Simulation summary

Compound & Space group & System & measured & Method & Computed smallest direct gap [eV] \\
\hline
VSbO5 & Amm2 & - & - & HSEsol & 1.999 \\
ScAlN2 & P3m1 & - & - & HSE03 & 4.153 \\
BaAl2ZrO6 & P4/mmm & - & - & HSE06@PBE & 4.035 \\
hexagonal lanthanum chloride & - & - & optical gap 6.53 eV (10 K, luminescence excitation spectrum) & HSE06@PBE & 6.576 \\
delafossite ScCuO2 & R-3m & +0.75% shear strain between [11-20] and [1-100] & unstrained ScCuO2 (3-layer polytype, R-3m): optical gap 3.88 eV (powder, UV-vis absorption spectra) & HSE06+D3(BJ)-ATM & 3.644 \\
WMo3S8 & Cm & +1% uniaxial strain along [001] & - & HSE03 & 1.878 \\
Cs2NiF6 (cesium hexafluoronickelate(IV)) & Fm-3m & - & - & HSEsol & 4.287 \\
LaBiIn2O6 & P-3m1 & -2.4% biaxial strain in the (0001) plane, other dimensions held & - & PBEsol0 & 4.444 \\
Ga2TeSe & P-3m1 & - & GaTe0.5Se0.5 (alloy, monoclinic, C2/m): band gap 1.8 eV (nanostructure, photoluminescence) & PBE+D3(BJ) & 0.405 \\
Ge2N2O & Cmc21 & - & - & LDA & 2.665 \\
InGa7Se7S & P3m1 & - & - & PBE0@PBE & 2.110 \\
ScN (scandium nitride) & Fm-3m & in the unit cell of InN & unstrained ScN (rock-salt, Fm-3m): smallest direct gap 2.1 eV & HSE & 2.189 \\
MgHgBr4 & P-4m2 & in the unit cell of MgHgCl4 & - & GW (G₀W₀@LDA) & 3.109 \\
Ge3Si3N8 & R3 & +4.5% shear strain between [0001] and [11-20] & - & AM05 & 3.091 \\
WMoSe4 & C2/m & -1.5% axial strain in the [010] direction & unstrained WMoSe4 (alloy, P63/mmc): smallest direct gap 1.56 eV (optical absorption at room temperature) & HSE06@PBE & 1.624 \\
NaThCuS3 & Cmcm & - & - & r²SCAN & 2.200 \\
BaSrTi2O6 & Fm-3m & -3% uniaxial strain along [111] & BaSrTi2O6 (alloy, Pm-3m): smallest direct gap 3.96 eV (film, optical transmittance) & HSE & 3.191 \\
Ag2ZnGeS4 & I-4 & +0.75% biaxial strain in the (001) plane & unstrained Ag2ZnGeS4 (tetragonal, I-42m): band gap 2.5 eV & HSE06@PBE & 2.066 \\
Ga2AlAs3 & Imm2 & -1.6% biaxial strain in the (001) plane & - & HSEsol & 1.746 \\
YScAlN3 & Imm2 & - & - & PW91 & 1.142 \\
InGaSe2 & R3m & - & - & GW (G₀W₀@PBE) & 1.107 \\
Ga4As3P & Cm & (001) biaxial strain, ε = -3% & Ga4As3P (alloy, F-43m): band gap 1.72 eV (film, photoluminescence) & HSE06@PBE & 1.443 \\
Sc2GaAlO6 & R3 & - & - & r²SCANh & 6.046 \\
Pt2S3Se & P3m1 & at 1 GPa & - & HSE06@PBE & 1.484 \\